DFT results

Calculations on tetragonal Ta₅Pd₂ (I4/mmm, No. 139) with DFT (LDA) (remark: doubtful: it includes the strain energy of another functional's geometry) yield a formation energy of -0.21 eV/atom.

Calculations on trigonal YScAlN₃ (P3m1, No. 156) (-0.8% uniaxial strain along [1-100]) with hybrid DFT (HSE06) yield a calculated band gap of 1.33 eV.

With BEEF-vdW, we obtain for monoclinic CsRbO₂Cl (Cm, No. 8) (remark: doubtful: the average over energy may be far from the value at the Fermi level itself, and can even change the other way) a density of states within about 0.4 eV of the Fermi level of 1.093 states/eV per atom.

Calculations on orthorhombic NiSiGe (Pmn2₁, No. 31) with hybrid DFT (HSE06) (remark: without LO-TO splitting) yield a highest zone-center phonon frequency of 388 cm-1.

With HSE06+D3(BJ), we obtain for trigonal HfV₂S₃Se₃ (P3m1, No. 156) (on the lattice of HfSn2S3Se3) a calculated band gap of 0.00 eV.

Calculations on monoclinic GaAl₄BAs₆ (Cm, No. 8) with LC-ωPBE yield a calculated band gap of 5.79 eV.

With r2SCAN+rVV10, we obtain for tetragonal Ag₂MnSnSe₄ (I4̄2m, No. 121) (on the lattice of Ag2CdSnSe4) a net magnetic moment of 0.62 μB/atom.

Calculations on orthorhombic Ba₅P₄ (Cmce, No. 64) (+3% biaxial strain in the (001) plane) with DFT (r2SCAN) yield an energy relative to the unstrained cell of 13.94 meV/atom and a mean in-plane stress, positive in tension of 2.166 GPa.

With hybrid DFT (HSE06), we obtain for cubic TiPtZnIn (F4̄3m, No. 216) a formation energy of -0.51 eV/atom.

Calculations on rhombohedral LuCaPO (R3̄m, No. 166) with DFT (PBEsol) yield an elastic Debye temperature of 263.3 K.

With DFT (PBEsol), we obtain for Nb2W3Al (R-3m) an elastic constant C33 of 384.9 GPa, an elastic constant C44 of 87.75 GPa, a Drude plasma energy (in the basal plane) of 4.319 eV, a resistivity times mean free path, ρλ (mean over directions) of 13.19 10⁻¹⁶ Ω m², a resistivity times mean free path, ρλ (in the basal plane) of 12.65 10⁻¹⁶ Ω m² and a resistivity times mean free path, ρλ (along c) of 14.39 10⁻¹⁶ Ω m².

With HISS, we obtain for cubic YPd₂Zn (Fm3̄m, No. 225) a calculated band gap of 0.00 eV.

With r2SCAN+rVV10, we obtain for rhombohedral GeBi₂Te₄ (R3̄m, No. 166) (-1% uniaxial strain along [0001]) a lowest optical phonon at the zone centre (negative if imaginary) of 28.27 cm⁻¹.

Calculations on BaSbAs (P21/m) with DFT (PBEsol) yield a volume of 31.1 Å³/atom.

Calculations on rhombohedral Mo₂Cr₃Fe (R3̄m, No. 166) (+1.5% uniaxial strain along [11-20]) with DFT (PBEsol) yield a density of states within about 0.2 eV of the Fermi level of 1.490 states/eV per atom, an energy relative to the unstrained cell of 2.541 meV/atom and a uniaxial stress, positive in tension of 4.120 GPa.

With r2SCANh, we obtain for Li2MgZnH6 (R3) (at 3 GPa) a volume of 8.3 Å³/atom.

With PET-OMat-S (machine-learned potential), we obtain for triclinic Sc₃In₃SnGe₂Al₃ (P1̄, No. 2) a transverse speed of sound in a polycrystal of 2.174 km/s and an elastic Debye temperature of 265.8 K.

Calculations on Mg4Zn4S7Se (P3m1) with MN15 yield a calculated smallest direct gap of 4.539 eV.

With SCAN+rVV10, we obtain for ScInSSe (R3m) a volume of 24.3 Å³/atom.

With DFT (PBEsol), we obtain for tetragonal SrPt₂SiAl (I4̄m2, No. 119) a bulk modulus of 109 GPa.

With DFT (r2SCAN), we obtain for trigonal KRhS₂ (P3̄m1, No. 164) a volume of 20.2 Å³/atom.

Calculations on rhombohedral Sr₂AsI (R3̄m, No. 166) (+3% uniaxial strain along [1-100]) with DD-PBE0+SOC yield a calculated band gap of 2.49 eV.

Calculations on orthorhombic BaSi₂ with hybrid DFT (HSE06) yield a calculated smallest direct gap of 1.470 eV. When BaSi2 (Pnma) is measured, the smallest direct gap is 1.39 eV (film, 500 nm, 295 K, direct absorption edge from photocurrent spectrum).

With hybrid DFT (HSE06), we obtain for rhombohedral NaLaSn₂O₆ (R3, No. 146) a mean electron effective mass of 0.39 m_e.

With WC, we obtain for tetragonal W₃Ge (P4/mmm, No. 123) (on the lattice of V3Ge) a density of states within about 0.2 eV of the Fermi level of 0.660 states/eV per atom and a mean Fermi velocity of 5.384 10⁵ m/s.

Calculations on orthorhombic MgY₂Rh₂ (Immm, No. 71) (at 1.5 GPa) with DFT (LDA) yield a density of states within about 0.2 eV of the Fermi level of 0.529 states/eV per atom.

With DFT (r2SCAN), we obtain for BaCaCu4Si4N2 (Cmmm) a calculated band gap of 0.00 eV.

With DFT (r2SCAN), we obtain for cubic Ba₂FeTaO₆ (Fm3̄m, No. 225) (remark: not the ground state; without LO-TO splitting) a highest zone-center phonon frequency of 788 cm-1.

Calculations on monoclinic CoPb₂I₆ (C2/m, No. 12) with PBEsol+DMFT yield a calculated band gap of 2.83 eV.

With DFT (PBEsol), we obtain for orthorhombic Ca₃SeC₃ (Cmmm, No. 65) (+1.5% uniaxial strain along [010]) a lowest optical phonon at the zone centre (negative if imaginary) of 48.83 cm⁻¹.

With OFR2, we obtain for AgCu2Cl4 (I-4) a volume of 22.1 Å³/atom.

With B3PW91, we obtain for trigonal Ga₄Al₂P₅Sb (P3m1, No. 156) a calculated band gap of 0.92 eV.